{"compound": "AsPZn", "space_group": "I212121, #24", "method": "DFT-HSE06", "V/N [Å3/atom]": 20.2}
{"compound": "Br2ClHK4", "space_group": "P2/m, #10", "system": "+1.5% (001) biaxial strain", "method": "PBEsol+D3", "V/N [Å3/atom]": 30.9}
{"compound": "TlSe-type InGaTe2", "space_group": "I4/mcm", "system": "+1% biaxial strain in the (110) plane", "method": "DFT-HSE06", "V/N [Å3/atom]": 31.1}
{"compound": "Nb2NiPt3", "space_group": "C2, #5", "method": "DFT-r2SCAN", "V/N [Å3/atom]": 15.2}
{"compound": "B2GaO6Sr", "space_group": "R-3, #148", "method": "DFT-r2SCAN", "V/N [Å3/atom]": 11.3}
{"compound": "Br3INb2O2", "space_group": "P1, #1", "method": "r2SCAN+rVV10", "V/N [Å3/atom]": 23.9}
{"compound": "CrF6", "space_group": "R-3, #148", "system": "external pressure of 2 GPa", "method": "r2SCAN+rVV10", "remark": "doubtful", "V/N [Å3/atom]": 11.1}
{"compound": "Au2Mo", "space_group": "Fd-3m, #227", "method": "DFT-r2SCAN", "V/N [Å3/atom]": 17.5}
{"compound": "Li5CuO4", "space_group": "C2/m", "method": "r2SCAN-L", "V/N [Å3/atom]": 9.4}
{"compound": "Al5As2InN4", "space_group": "R3, #146", "method": "DFT-r2SCAN", "V/N [Å3/atom]": 15.8}
{"compound": "InSTi2", "space_group": "R3m, #160", "method": "r2SCAN+SOC", "V/N [Å3/atom]": 17.7}
{"compound": "Al3As2InSb2", "space_group": "R3m, #160", "method": "HSEsol", "V/N [Å3/atom]": 26.8}
{"compound": "AlGa3N3P", "space_group": "P3m1, #156", "method": "optB86b-vdW", "V/N [Å3/atom]": 13.4}
{"compound": "Ge2W", "space_group": "I4/mmm, #139", "method": "DFT-HSE06", "V/N [Å3/atom]": 14.9}
{"compound": "HfP3Y2", "space_group": "I4/mmm, #139", "method": "rev-vdW-DF2", "V/N [Å3/atom]": 20.6}
{"compound": "BrClO2Sr2Zn", "space_group": "I4mm, #107", "method": "r2SCAN+D3(BJ)", "V/N [Å3/atom]": 18.7}
{"compound": "Pb4SeTe3", "space_group": "P4/mmm, #123", "method": "rSCAN", "V/N [Å3/atom]": 33.5}
{"compound": "Br6Na2PbSr", "space_group": "R3, #146", "method": "PET-OMat-S (machine-learned potential)", "V/N [Å3/atom]": 34.9}
{"compound": "gamma-InSe", "space_group": "R3m", "system": "+1.2% biaxial strain in the (0001) plane", "method": "rev-vdW-DF2", "V/N [Å3/atom]": 30.3}
{"compound": "AuIn2", "space_group": "Fm-3m, #225", "system": "+1.6% uniaxial strain parallel to [111]", "method": "DFT-PBEsol", "V/N [Å3/atom]": 23.4, "measured": "unstrained AuIn2 (Fm-3m): volume = 22.91 Å³/atom (diffraction)"}
{"compound": "BeHg2MgTe4", "space_group": "P-4m2, #115", "method": "HISS", "V/N [Å3/atom]": 30.9}
{"compound": "BiSbTe3", "space_group": "Pmn21, #31", "method": "r2SCAN+D3(BJ)", "V/N [Å3/atom]": 34.4}
{"compound": "Cs3BO3", "space_group": "P63/m", "method": "DFT-PBEsol", "V/N [Å3/atom]": 28.8}
{"compound": "Al2Mg2S2Se3", "space_group": "P-3m1, #164", "system": "-3% uniaxial strain parallel to [1-100]", "method": "rVV10", "V/N [Å3/atom]": 22.3}